Computed values

crystal, symmetry, case, experiment, theory, remark, result
LuPt5, No. 191, -, -, PET-OMat-S (machine-learned potential), without LO-TO splitting, maximum zone-center phonon frequency (no LO-TO splitting) 246 cm^-1
SrAl2ZrO6, No. 44, -, -, PBEsol, -, calculated density 5.309 g/cm^3; mean nearest-neighbor separation 1.955 Å; a-axis length 5.301 Å; b 7.422 Å; cell parameter along the c axis 5.227 Å; average distance from the Sr site to its 5 nearest neighbors 2.454 Å
MnCoNi6, P4/mmm, -3% uniaxial strain along [001], -, PET-OMat-S (machine-learned potential), -, average volume per atom 11.0 Å^3/atom
Au2Cu2InSn, No. 107, "+1.12% shear, axes [110] and [001]", -, PBEsol, -, density of states N(E) averaged over approximately EF ± 0.2 eV 0.296 states/eV per atom; total energy per atom referenced to zero strain 0.230 meV/atom; shear stress 0.430 GPa
CdCo2GeO5, No. 129, -, -, PBE+U, -, average volume per atom 12.3 Å^3/atom
Ge4Sb2BrI, Cm, -, -, PBEsol, -, average distance from the Sb site to its 6 nearest neighbors 2.859 Å
CaScFe4, No. 216, -, -, MACE-MPA-0 (machine-learned potential), -, average volume per atom 15.4 Å^3/atom
Al4SbN3, No. 8, -, -, r²SCAN+D4, -, density of states N(E) averaged over approximately EF ± 0.2 eV 0.227 states/eV per atom
Sr2HfNbO6, P4/mmm, -, -, SevenNet-l3i5 (machine-learned potential), -, elastic stiffness coefficient c44 50.74 GPa; Poisson's ratio from the Hill-averaged bulk and shear moduli 0.308; vL (polycrystal) 6.382 km s⁻¹; transverse sound velocity vt of the polycrystalline aggregate 3.362 km s⁻¹; θD from elastic constants 464.5 K
PbTiO3, No. 221, using the PbHfO3 cell parameters, "unstrained PbTiO3 (P4mm): Young's modulus 81 GPa (298 K); unstrained PbTiO3 (cubic paraelectric, Pm-3m): C11 234 GPa (783 K), C44 62 GPa (783 K); unstrained PbTiO3 (perovskite, P4mm): Poisson's ratio 0.2 (ceramic, approximate)", PET-OMat-S (machine-learned potential), -, G_Hill 55.37 GPa; aggregate Young's modulus Y (VRH) 138.2 GPa; elastic stiffness coefficient c11 136.7 GPa; elastic stiffness coefficient c12 68.49 GPa; elastic stiffness coefficient c44 76.60 GPa; Poisson's ratio from the Hill-averaged bulk and shear moduli 0.248
ordered In0.5Ga0.5N, No. 26, -, "In0.5Ga0.5N (alloy, wurtzite, P63mc): band gap 1.75 eV (film, 295 K, optical absorption)", WC, -, calculated band gap 0.47 eV
LaAlO3, No. 156, -, La2Al2O6 (R-3c): formation enthalpy -3588 kJ/mol (298 K), LDA, doubtful: it includes the strain energy of another functional's geometry, ΔHf -3.09 eV/atom
Na2MoO4, Fd-3m, -1% biaxial strain in the (001) plane, "unstrained Na2MoO4 (Fd-3m): optical gap 4.57 eV (absorption edge from [F(R)hv]^2 plot, UV-Vis diffuse reflectance)", HSE06@PBE, -, calculated band gap 6.34 eV
tetragonal ZrOS, No. 129, -, -, WC, without LO-TO splitting, maximum zone-center phonon frequency (no LO-TO splitting) 569 cm^-1
Pb2SnTiO6, No. 123, -, -, RPBE, doubtful, mh* (harmonic average over directions) 1.478 mₑ
1T-PdTe2, -, "+1.12% shear, axes [1-100] and [0001]", "unstrained PdTe2 (C6, P-3m1): band gap 0 eV (a metal, no gap)", LDA+SOC, -, calculated band gap 0.00 eV
Cr4VN5, R-3m, -, -, PBEsol, doubtful, density of states N(E) averaged over approximately EF ± 0.2 eV 0.935 states/eV per atom; highest spin moment of any atom 2.184 μ_B
Sb2SeTe2, -, "sheet, -1.5% equibiaxial in-plane strain", -, PBEsol, doubtful, conduction band minimum below the vacuum level 4.44 eV
RbGaF4, No. 119, -, -, PBE, without LO-TO splitting, maximum zone-center phonon frequency (no LO-TO splitting) 590 cm^-1
cubic HfO2, No. 225, -, "HfO2 (monoclinic, P21/c): highest zone-centre phonon 774 cm⁻¹ (highest Raman-active mode, Raman spectroscopy)", PBE, without LO-TO splitting, maximum zone-center phonon frequency (no LO-TO splitting) 568 cm^-1
galena (PbS), No. 225, -, "volume 25.98 Å³/atom (200 K, diffraction)", PBE, -, average volume per atom 27.0 Å^3/atom
Cd3Se2Te, P3m1, -, -, MACE-MPA-0+D3(BJ) (machine-learned potential), -, average volume per atom 31.0 Å^3/atom
HgAsNI2, No. 38, -, -, LDA, -, ΔHf 0.13 eV/atom
CdZrO3, R3c, -, -, r2SCAN, -, mh* (harmonic average over directions) 2.398 mₑ; G_Hill 71.61 GPa; aggregate Young's modulus Y (VRH) 189.4 GPa; elastic stiffness coefficient c11 304.3 GPa; elastic stiffness coefficient c12 156.8 GPa
LaRh2As2, P4/nmm, -1.5% biaxial strain in the (001) plane, -, LAK, -, density of states N(E) averaged over approximately EF ± 0.2 eV 0.544 states/eV per atom
BaVO3, Pm-3m, -, -, PBEsol, doubtful, net magnetization 0.07 Bohr magnetons per atom
Mo2C, No. 162, -, -, MACE-MPA-0 (machine-learned potential), -, average volume per atom 12.4 Å^3/atom
GeSc2S2Te2, No. 160, -, -, vdW-DF-cx, -, calculated Eg (direct) 0.889 eV
Sr3HfTi2O9, No. 123, -, -, r2SCAN, doubtful, mh* (harmonic average over directions) 1.271 mₑ
MnCd2Al, No. 225, -, -, LDA, -, density of states N(E) averaged over approximately EF ± 0.2 eV 0.676 states/eV per atom; ⟨vF⟩ 3.964 10⁵ m/s; spin polarisation near the Fermi level -56.61 %; highest spin moment of any atom 3.406 μ_B
CuSe, Fm-3m, -, "CuSe (P63/mmc): formation enthalpy -39.6 kJ/mol (at 298 K, by calorimetry)", PBE+D3(BJ), -, ΔHf -0.07 eV/atom
HfPtSi2, No. 31, -, -, PET-MAD-S 1.6 (machine-learned potential), -, G_Hill 59.73 GPa; aggregate Young's modulus Y (VRH) 159.4 GPa